Calculated properties

Within r2SCAN meta-GGA, NaAlSi (space group F-43m) is found to have a volume per atom of 20.4 A^3/atom. In experiments on NaAlSi (P4/nmm), the volume is 21.03 Å³/atom (diffraction). Within r²SCAN+U, FeIrO4 (space group P21/c) is found to have a volume per atom of 10.6 A^3/atom. Within r2SCAN meta-GGA, Cs2H17 (space group P3) (no spin) is found to have a volume per atom of 15.0 A^3/atom. Within r2SCAN meta-GGA, CeIrAl (space group Pnma) is found to have a volume per atom of 19.7 A^3/atom. Within r²SCAN0, BeCO3 (space group Aem2) is found to have a volume per atom of 10.1 A^3/atom. Rb2W2NCl5 (space group P4/mmm) was studied in r²SCAN+U+rVV10, where its volume per atom equals 22.9 A^3/atom. CrSb3 (space group Im-3) was studied in r²SCAN+rVV10, where its volume per atom equals 26.7 A^3/atom. Within r²SCAN+rVV10, Li2MnTe2 (space group P-3m1) is found to have a volume per atom of 23.2 A^3/atom. V6O13 (space group C2/m) was studied in r2SCAN meta-GGA, where its volume per atom equals 12.9 A^3/atom. In the lab, it shows a volume of 11.49 Å³/atom (diffraction). Within r²SCAN+U, CoAsO4 (space group I-4) is found to have a volume per atom of 16.6 A^3/atom. Within r2SCAN meta-GGA, Mg7Ag13 (space group Imm2) is found to have a volume per atom of 18.0 A^3/atom. CoRe2O8 (space group C2/m) was studied in r²SCAN+rVV10, where its volume per atom equals 14.2 A^3/atom. NaPdBr4 (space group P21/c) was studied in r²SCAN+rVV10, where its volume per atom equals 26.6 A^3/atom. Ba2CeMoO6 (space group Fm-3m) was studied in r2SCAN meta-GGA, where its volume per atom equals 15.4 A^3/atom. Within r2SCAN meta-GGA, CaCdP8 (space group P1) is found to have a volume per atom of 22.0 A^3/atom. Ta2Si (space group P6222) (no spin) was studied in DFT (PBE), where its volume per atom equals 16.2 A^3/atom. KPd3TlS2 (space group R-3m) was studied in r2SCAN meta-GGA, where its volume per atom equals 24.1 A^3/atom. ordered Zr0.5Ti0.5O2 (space group I-4m2) was studied in DFT (PBE), where its volume per atom equals 13.1 A^3/atom. Within r2SCAN meta-GGA, TlSiTe2 (space group P21/c) is found to have a volume per atom of 37.0 A^3/atom. Within DFT (PBE), ScCuZn2 (space group Fm-3m) is found to have a volume per atom of 15.4 A^3/atom. Co8Al (space group R-3) was studied in r2SCAN meta-GGA, where its volume per atom equals 11.2 A^3/atom. ZnBrCl (space group Pmm2) was studied in r²SCAN+rVV10, where its volume per atom equals 26.0 A^3/atom. CsTaCl6 (space group C2/c) was studied in HSEsol, where its volume per atom equals 29.6 A^3/atom. AgAuBr4 (space group P2/c) was studied in rev-vdW-DF2, where its volume per atom equals 29.1 A^3/atom. Cs2O3(ClO4) (space group Amm2) was studied in r2SCAN meta-GGA, where its volume per atom equals 19.5 A^3/atom. Within r²SCAN+rVV10, CsAgCd2I6 (space group P21) is found to have a volume per atom of 40.8 A^3/atom. SiNF (space group P3m1) was studied in r²SCAN+rVV10, where its volume per atom equals 11.3 A^3/atom. Within r2SCAN meta-GGA, FeAsO4 (space group I41md) is found to have a volume per atom of 9.8 A^3/atom. In the lab, FeAsO4 (P21/c) shows a volume of 12.36 Å³/atom (diffraction). Within r²SCAN+D4, SbSeI (space group Pnma) is found to have a volume per atom of 32.5 A^3/atom. When it is measured, the volume is 31.15 Å³/atom (diffraction). Ba2P7Te (space group C2/m) was studied in r²SCAN+rVV10, where its volume per atom equals 27.1 A^3/atom. Within DFT (PBE), CsAgZrTe3 (space group Cmcm) is found to have a volume per atom of 34.7 A^3/atom. Within r2SCAN meta-GGA, rock-salt NaBr is found to have a volume per atom of 26.3 A^3/atom. Experimentally, it has a volume of 26.64 Å³/atom (diffraction).